DFT results

DFT (PBEsol) gives a (100)-oriented film of TaPO5 (~10 Å thick, indexed on the ordered crystal's axes, outermost O replaced by Se) a calculated smallest direct gap of 0.827 eV. PBE+D3(BJ) predicts that ordered W0.5Mo0.5SSe (Pm, No. 6) has a calculated smallest direct gap of 1.235 eV. Experiment gives W0.5Mo0.5SSe (alloy, P63/mmc) an optical gap of 1.74 eV (nanostructure, UV-Vis absorbance). HSE06@PBE gives w-boron nitride (11-20) (film thickness 10.2 Å) a calculated smallest direct gap of 5.812 eV. In experiments on BN (hexagonal (layered), P63/mmc), the smallest direct gap is 6.42 eV (film, 300 K, photocurrent excitation spectroscopy). r2SCAN meta-GGA gives the (001) surface of ScGaO3 (Pnma) (10.0 Å film) a calculated smallest direct gap of 3.417 eV. DFT (PBE) predicts that ordered Sn0.5Ge0.5 (11-20) (R-3m, No. 166) (H-capped slab of thickness 6.6 Å) has a calculated smallest direct gap of 0.792 eV. DFT (PBE) gives a (110)-oriented film of mercuric telluride (~12 Å thick, outermost Te replaced by Se) a calculated smallest direct gap of 0.294 eV. HSE06@PBE gives a 2D slab of orthorhombic germanium monoselenide (3-layer) a calculated smallest direct gap of 1.529 eV. In experiments on GeSe (Pnma), the smallest direct gap is 1.52 eV (nanostructure, 4 layers, diffuse reflectance). DFT (PBE) predicts that Ca4Sb2Se (11-20) (P-6m2, No. 187) (film thickness 7.4 Å) has a calculated smallest direct gap of 0.802 eV. HSEsol predicts that HfSi2C3 (110) (Cmc2_1, No. 36) (film thickness 14.9 Å) has a calculated smallest direct gap of 1.039 eV. DFT (PBE) gives ordered Cd0.5Zn0.5S (11-20) (P3m1, No. 156) (film thickness 4.0 Å) a calculated smallest direct gap of 2.643 eV. r²SCAN+D4 gives GaIn2Sb3 (I-4m2, No. 119) (remark: doubtful: the gap is so narrow that the bands may be crossed or inverted) a calculated smallest direct gap of 0.078 eV. HSE06@PBE gives the (110) surface of Pb2MgSeTe2 (I4mm) (6.3 Å film) a calculated smallest direct gap of 2.064 eV.